DFT results

Q: What does PET-OMat-S (machine-learned potential) give for AsGaIn2P2 [I-4m2]?
A: The mean lattice thermal conductivity at 300 K is 18.72 W/(m K), the lattice thermal conductivity across the c axis at 300 K is 21.14 W/(m K) and the mean lattice thermal conductivity at 300 K with a single isotope of each element is 18.89 W/(m K).

Task: estimate the PBE result for Hf2Ni3S2 [R-3m].
Answer: volume 14.8 Å³ per atom

Task: estimate the PBEsol result for ordered Sn0.5Si0.5O2 [I-4] (remark: doubtful).
Answer: hole mass (harmonic mean over directions) 4.394 m_e

Task: estimate the r2SCAN result for β-brass (CuZn) [Pm-3m].
Answer: resistivity at 300 K 4.0 μΩ cm
As measured, it has a resistivity of 4 μΩ cm (β, 298 K, ordered, approximate, read from composition curve).

Q: What does PBE give for hexagonal-diamond Ge [P63/mmc] (at 6 GPa)?
A: The volume is 22.0 Å³ per atom.
In the lab, Ge (Fd-3m) at ambient pressure shows a volume of 22.64 Å³/atom (298 K, diffraction).

Q: What does PET-OMat-S (machine-learned potential) give for LaAl3 [P63/mmc]?
A: The volume is 25.0 Å³ per atom.

Task: estimate the PBE result for MoSi3C4 [P3m1].
Answer: calculated band gap 0.00 eV

Task: estimate the PBEsol result for Al2CuRh [P4/mmm].
Answer: energy of formation -0.66 eV per atom

Q: What does PBE+D3(BJ) give for GeN2Zn [R-3m]?
A: The hole mass (harmonic mean over directions) is 0.618 m_e.

Q: What does PBE give for BCNbV [R3m] (on the lattice of VNbCN)?
A: The density of states within about 0.2 eV of the Fermi level is 0.453 states/eV per atom and the mean Fermi velocity is 3.829 10⁵ m/s.

Task: estimate the PBEsol result for Cu3Ni [P-6m2].
Answer: energy of formation 0.01 eV per atom

Task: estimate the LDA result for rock-salt FRb [Fm-3m].
Answer: calculated band gap 5.66 eV
Experimentally, it has a band gap of 10.3 eV.

Task: estimate the PBEsol result for GaAlSb2 [P-4m2].
Answer: shear modulus (Hill average) 30.00 GPa, Young's modulus (Hill average) 75.70 GPa, elastic constant C11 98.54 GPa, elastic constant C12 21.63 GPa and elastic constant C13 38.96 GPa

Task: estimate the PBE result for rock-salt CTa (at 7.5 GPa).
Answer: density of states within about 0.2 eV of the Fermi level 0.304 states/eV per atom and mean Fermi velocity 9.808 10⁵ m/s

Q: What does PBEsol give for CaGaHSi [P3m1]?
A: The bulk modulus is 59 GPa.

Q: What does Stillinger-Weber (force field) give for zinc-blende SZn?
A: The volume is 19.7 Å³ per atom.
As measured, it has a volume of 20.51 Å³/atom (diffraction).

Task: estimate the PBEsol result for hexagonal close-packed Re (+3% biaxial strain in the (10-10) plane).
Answer: lowest optical phonon at the zone centre (negative if imaginary) 52.25 cm⁻¹

Task: estimate the PET-OMAD-S (machine-learned potential) result for Ca2N [R-3m] (-0.75% biaxial strain in the (0001) plane).
Answer: energy relative to the unstrained cell 1.188 meV/atom and mean in-plane stress, positive in tension -1.083 GPa

Task: estimate the r2SCAN result for PtCu [P-6m2].
Answer: resistivity from phonons at 300 K (in the basal plane) 3.537 μΩ cm, resistivity from phonons at 300 K (along c) 7.558 μΩ cm, electron-phonon coupling constant λ 0.190 and electrons' mean free path at 300 K 19.93 nm

Q: What does RPBE give for Ag3Sn [Pm-3m]?
A: The volume is 20.1 Å³ per atom.
When Ag3Sn (Pmmn) is measured, the volume is 18.49 Å³/atom (diffraction).

Q: What does MS2 give for B6NbV2 [R-3m] (remark: doubtful: it includes the strain energy of another functional's geometry)?
A: The energy of mixing from NbB2 and VB2 in the P6/mmm structure is 30.65 meV/atom.

Q: What does PBEsol give for Ni3S2 [R32]?
A: The bulk modulus is 148 GPa.

Task: estimate the HSE06@PBE result for rock-salt SSr (+3.6% uniaxial strain along [111]).
Answer: calculated band gap 3.44 eV
In the lab, unstrained SSr (Fm-3m) shows a band gap of 4.1 eV (298 K).

Task: estimate the PBEsol result for BrFSr [P4/nmm] (on the lattice of SrFCl).
Answer: mean distance to the nearest neighbour 2.664 Å and mean distance from the Br site to its 13 nearest neighbours 3.261 Å